- LuInScAlO6 [R3, No. 146], neutral In-on-Al antisite defect, 40-atom simulation cell: DFT (PBEsol) calculated largest spacing between adjacent energy levels near the Fermi level 3.336 eV, calculated energy gap between occupied and unoccupied states 3.336 eV
- Al2O3 (alumina) [R-3, No. 148], neutral Al vacancy (site 1 of 3), 40-atom simulation cell: SCAN calculated largest spacing between adjacent energy levels near the Fermi level 6.339 eV, calculated energy gap between occupied and unoccupied states 0.000 eV; vs measured: undoped Al2O3 (sapphire, R-3c): band gap = 9.0 eV
- ordered CdS0.2Te0.8 [Cm, No. 8], neutral S interstitial, 30-atom simulation cell: HSE06@PBE calculated largest spacing between adjacent energy levels near the Fermi level 1.372 eV, calculated energy gap between occupied and unoccupied states 1.372 eV
- ordered Sn0.2Si0.8C [R3m, No. 160], neutral C-on-Si antisite defect (site 4 of 4), 30-atom simulation cell: DFT (r2SCAN) calculated largest spacing between adjacent energy levels near the Fermi level 0.597 eV, calculated energy gap between occupied and unoccupied states 0.597 eV
- beta-AgI [P63mc]: DFT (PBEsol) calculated largest spacing between adjacent energy levels near the Fermi level 1.233 eV, calculated energy gap between occupied and unoccupied states 1.233 eV; vs measured: band gap = 2.8 eV (wurtzite, 300 K)
- InGa4N5 [I-4], neutral Ga interstitial, 30-atom cell: DFT-LDA (remark: doubtful: the moment doesn't fit the electron count, so bands are partly filled on this k-mesh) calculated largest spacing between adjacent energy levels near the Fermi level 0.683 eV, calculated energy gap between occupied and unoccupied states 0.000 eV; vs measured: InGa4N5 (alloy, P63mc): band gap = 2.58 eV (film, 51 nm, band-edge photoluminescence peak)
- YVO4 [I41/amd], Cd substituting for Y, 25% Cd: BLYP+U calculated largest spacing between adjacent energy levels near the Fermi level 3.312 eV, calculated energy gap between occupied and unoccupied states 0.000 eV; vs measured: undoped YVO4 (I41/amd): band gap = 3.8 eV
- ScCl3 [R-3]: mBJ calculated largest spacing between adjacent energy levels near the Fermi level 4.585 eV, calculated energy gap between occupied and unoccupied states 4.585 eV
- MgSiP2O8 [Amm2], neutral P vacancy (site 1 of 2), 24-atom cell: DFT (r2SCAN) calculated largest spacing between adjacent energy levels near the Fermi level 3.328 eV, calculated energy gap between occupied and unoccupied states 0.000 eV
- InAlO3 [Cm, No. 8], neutral In vacancy (4-fold site), 30-atom simulation cell: DFT (r2SCAN) calculated largest spacing between adjacent energy levels near the Fermi level 1.518 eV, calculated energy gap between occupied and unoccupied states 0.582 eV
- TeO3 [R-3c]: DFT (PBE) calculated largest spacing between adjacent energy levels near the Fermi level 1.165 eV, calculated energy gap between occupied and unoccupied states 1.165 eV; vs measured: band gap = 3.25 eV (VF3-type rhombohedral (phase I, beta-TeO3), powder)
- ordered CdSe0.25Te0.75 [Pm, No. 6], substitutional In impurity at the Cd site (site 2 of 4), 1 of 16 replaced: DFT (PBE) (remark: doubtful) calculated largest spacing between adjacent energy levels near the Fermi level 0.268 eV
- ordered Bi2S1.5Te1.5 [P-1, No. 2]: hybrid DFT (HSE06) calculated largest spacing between adjacent energy levels near the Fermi level 0.579 eV, calculated energy gap between occupied and unoccupied states 0.579 eV; vs measured: Bi2S1.5Te1.5 (alloy, R-3m): band gap = 0.2 eV (ARPES at 10-80 K)
- GaAl5N6 [Cm, No. 8], neutral Ga-on-Al antisite defect (site 3 of 5), 36-atom simulation cell: DFT (r2SCAN) calculated largest spacing between adjacent energy levels near the Fermi level 4.218 eV, calculated energy gap between occupied and unoccupied states 4.218 eV
- B2 rubidium iodide: PBEsol+D3 calculated largest spacing between adjacent energy levels near the Fermi level 3.430 eV, calculated energy gap between occupied and unoccupied states 3.430 eV; vs measured: RbI (phase not stated): band gap = 6.26 eV (10 K)
- InCu7O4 [P2/m, No. 10]: DFT (PBE) calculated largest spacing between adjacent energy levels near the Fermi level 0.244 eV, calculated energy gap between occupied and unoccupied states 0.244 eV